Computed values

Experiment gives SrTiO3 (Pm-3m) at ambient pressure a volume of 11.91 Å³/atom (diffraction).
Q: What does DFT-PBE give for strontium titanate (SrTiO3) (Pm-3m) (at 20 GPa)?
A: The cell volume per atom is 11.1 Å³/atom.

Q: What does DFT-PBE give for Rb6PbO5 (I4mm)?
A: The cell volume per atom is 22.4 Å³/atom.

As measured, CaSi2 (P-3m1) has a volume of 22.25 Å³/atom (diffraction).
Q: What does DFT-PBEsol give for EuGe2-type calcium disilicide (P-3m1)?
A: The cell volume per atom is 20.9 Å³/atom.

Task: estimate the DFT (LDA) result for MgLu2O4 (I4/mmm) (at 3 GPa).
Answer: cell volume per atom 10.7 Å³/atom